At the r2SCAN meta-GGA level, Tl2PdF6 (Fm-3m, cubic) shows an a of 8.546 Å, a density ρ of 6.697 g/cc, a mean nearest-neighbor separation of 2.165 Å, a shortest F–neighbor distance in the first coordination shell of 1.919 Å and a maximum first-shell bond length around fluorine of 1.919 Å.
At the r2SCAN meta-GGA level, Sn3SeS2 (C2/m, monoclinic) shows an a of 7.202 Å, a lattice parameter b of 12.46 Å, a lattice parameter c of 4.152 Å, a density ρ of 5.444 g/cc, a mean nearest-neighbor separation of 2.908 Å and a mean bond length at the S site for 6-fold coordination of 2.921 Å.
According to r2SCAN meta-GGA, TiCrN2 (C2/m) has an a of 5.184 Å, a lattice parameter b of 2.993 Å, a lattice parameter c of 5.037 Å, a density ρ of 5.786 g/cc, a mean nearest-neighbor separation of 2.086 Å and a mean bond length at the Cr site for 6-fold coordination of 2.078 Å.
According to r2SCAN meta-GGA, SnLi2K2Te4 (Fmm2, orthorhombic) (biaxially strained by +2.4% in the (001) plane) has an a of 12.67 Å, a lattice parameter b of 12.80 Å, a lattice parameter c of 7.450 Å, a density ρ of 3.964 g/cc, a mean nearest-neighbor separation of 2.986 Å and a shortest Sn–neighbor distance in the first coordination shell of 2.775 Å.
At the r2SCAN meta-GGA level, AuTa (Cmme, orthorhombic) shows an a of 3.826 Å, a lattice parameter b of 4.246 Å, a lattice parameter c of 8.666 Å, a density ρ of 17.83 g/cc, a mean nearest-neighbor separation of 2.835 Å and a shortest Ta–neighbor distance in the first coordination shell of 2.835 Å.
In experiments on GaP (F-43m) at ambient pressure, the density is 4.1297 g/cm³ (single crystal, 300 K). In experiments on GaP (P63mc), a = 3.842, c = 6.335 Å (nanostructure, synchrotron X-ray diffraction). According to r2SCAN meta-GGA, wurtzite GaP (P63mc) (at 2 GPa) has an a of 3.814 Å, a lattice parameter c of 6.293 Å, a density ρ of 4.219 g/cc, a mean nearest-neighbor separation of 2.341 Å, a shortest Ga–neighbor distance in the first coordination shell of 2.341 Å and a maximum first-shell bond length around gallium of 2.351 Å.
According to r2SCAN meta-GGA, ordered Ge0.4Sn0.6 (R3m, rhombohedral) (biaxially strained by +3% in the (0001) plane) has an a of 4.536 Å, a lattice parameter c of 53.13 Å, a density ρ of 5.277 g/cc, a mean nearest-neighbor separation of 2.677 Å, a shortest Sn–neighbor distance in the first coordination shell of 2.655 Å and a maximum first-shell bond length around tin of 2.859 Å.
Measurements on unstrained Cu2HgSnS4 (tetragonal, I-42m) find a = 5.58 Å and a density of 5.66 g/cm³ (from X-ray cell). According to r2SCAN meta-GGA, Cu2HgSnS4 (I-42m) (-0.75% biaxial strain in the (001) plane) has an a of 5.546 Å, a lattice parameter c of 11.04 Å, a density ρ of 5.620 g/cc, a mean nearest-neighbor separation of 2.353 Å, a shortest S–neighbor distance in the first coordination shell of 2.302 Å and a maximum first-shell bond length around sulfur of 2.564 Å.